Calculated properties

Compound	Space group	Case	Functional	Remark	Result	experiment
Mo₄TaZr	Cmmm	-	r²SCAN	-	volume 16.9 Å³/atom	-
IrMn8	I4/mmm	on the lattice of IrNi8	optB88-vdW	-	density of states within about 0.2 eV of the Fermi level 1.491 states/eV per atom	-
Y2Co2O5	P42/m	-	HSE12s	-	largest spin moment on one atom 1.038 μB	-
Ag₃AsSe₃	R3c	-	r²SCAN	-	density 6.308 g/cm³; mean distance to the nearest neighbour 2.485 Å; lattice constant a 11.37 Å; lattice constant c 8.962 Å; mean distance from the Se site to its 4 nearest neighbours 2.601 Å	a = 11.299, c = 8.759 Å (diffraction)
Ti₃Te	Pm-3n	+1% uniaxial strain along [001]	HSE06	-	density of states within about 0.2 eV of the Fermi level 1.152 states/eV per atom; energy relative to the unstrained cell 0.138 meV/atom; uniaxial stress, positive in tension -0.205 GPa	-
NbNi2	P63/mmc	-2% biaxial strain in the (0001) plane	r²SCAN	-	volume 12.4 Å³/atom	-
Ta₂TiScO₈	P2	on the lattice of LuScTa2O8	PBEsol	-	net moment 0.08 μB/atom	-
Co₂NiGe₂	P4/mbm	-	r²SCAN	-	theoretical band gap 0.00 eV	-
Cd₃MgS₄	P-4m2	-	r²SCAN	-	theoretical smallest direct gap 1.992 eV	-
MnSn2	I4/mcm	-1.2% biaxial strain in the (110) plane	PBEsol+DMFT	-	largest lasting moment of a d shell in the paramagnet 2.927 μB; largest instantaneous moment of a d shell 3.236 μB	-
Fe7Sn	I4/mmm	-	HSE06	doubtful: it includes the strain energy of another functional's geometry	energy of formation 0.02 eV/atom	-
GaNi₂Fe₄Ge	P-4m2	-	r²SCAN	-	density 8.547 g/cm³; mean distance to the nearest neighbour 2.475 Å; lattice constant a 4.052 Å; lattice constant c 5.718 Å; mean distance from the Ge site to its 8 nearest neighbours 2.474 Å	-
Hf₂N₂Se	P6₃/mmc	-	r²SCAN	-	volume 14.8 Å³/atom	-
MnZnAsO	P4/nmm	spins parallel	HSE06	-	net moment 1.11 μB/atom	-
Cd₂ZnCo₂La₄	Pm	+3% biaxial strain in the (001) plane	vdW-DF3-opt2	-	theoretical band gap 0.00 eV	-
SnMnGe	I4mm	spins parallel	LDA	-	net moment 0.36 μB/atom	-
W₄Mn₈TiTa₃	Pm-3m	-	rMS-RPBEl	-	density of states within about 0.4 eV of the Fermi level 0.571 states/eV per atom	-
CoIr₂Ru₂	R3m	-	PBEsol+DMFT	-	theoretical band gap 0.00 eV	-
Co5NiSi6	C2/m	-	r²SCAN	doubtful: it includes the strain energy of another functional's geometry	energy of formation -0.32 eV/atom	-
Al₂CuO₄ spinel	-	+1% uniaxial strain along [111]	PBEsol	-	theoretical band gap 0.00 eV	-
CuSrTeO₆	P-31m	-	PBEsol+D3(BJ)	doubtful: it includes the strain energy of another functional's geometry	energy relative to the P312 order 243.3 meV/atom	-
Ge₅Si₂	R3m	at 1.5 GPa	SevenNet-l3i5 (machine-learned potential)	-	volume 22.2 Å³/atom	-
Mg₄Na₂Cs₂Sb₃As	I4mm	-	HISS	-	theoretical smallest direct gap 1.535 eV; hole mass (harmonic mean over directions) 0.515 m_e; shear modulus (Hill average) 9.51 GPa; Young's modulus (Hill average) 24.35 GPa; elastic constant C11 45.36 GPa; elastic constant C12 13.27 GPa	-
Mn3Cr5Fe3Si5	R3m	-1.5% biaxial strain in the (0001) plane	PET-OMat-S (machine-learned potential)	-	energy relative to the unstrained cell 6.032 meV/atom; mean in-plane stress, positive in tension -5.792 GPa	-
Au₄AgCu₃Hf₄Mg₄	P-43m	on the lattice of Mg4Hf4Cu3AgZn4	r²SCAN	-	theoretical band gap 0.00 eV	-
Al₂Ti₄CN	P-31m	at 10 GPa	r²SCAN	-	change in volume -5.539 %	-
Ag5Cu2	I4/mmm	-	MACE-MPA-0 (machine-learned potential)	-	shear modulus (Hill average) 28.62 GPa; Young's modulus (Hill average) 77.66 GPa; elastic constant C11 128.6 GPa; elastic constant C12 57.44 GPa; elastic constant C13 84.17 GPa; elastic constant C33 105.1 GPa	-
Al₄Ni₂RuMn	P4/mmm	-	PBEsol	-	net moment 0.27 μB/atom	-
Mo₅VTiTa	I4mm	-	HSE06	-	volume 15.3 Å³/atom	-
HfLaNO₂	Pmma	at 5 GPa	MACE-MPA-0+D3(BJ) (machine-learned potential)	-	volume 13.5 Å³/atom	-
Pd₂Rh₇Ni	C2	+0.8% biaxial strain in the (001) plane	PBEsol	-	lattice constant a 4.653 Å; lattice constant b 13.47 Å; lattice constant c 4.601 Å; density 12.12 g/cm³; mean distance to the nearest neighbour 2.630 Å; shortest distance from Ni to its first shell of neighbours 2.621 Å	-
AlNiTcTi	F-43m	-	PBEsol	-	elastic constant C44 98.43 GPa; Poisson's ratio (Hill average) 0.284; longitudinal speed of sound in a polycrystal 6.734 km/s; transverse speed of sound in a polycrystal 3.699 km/s; elastic Debye temperature 519.1 K	-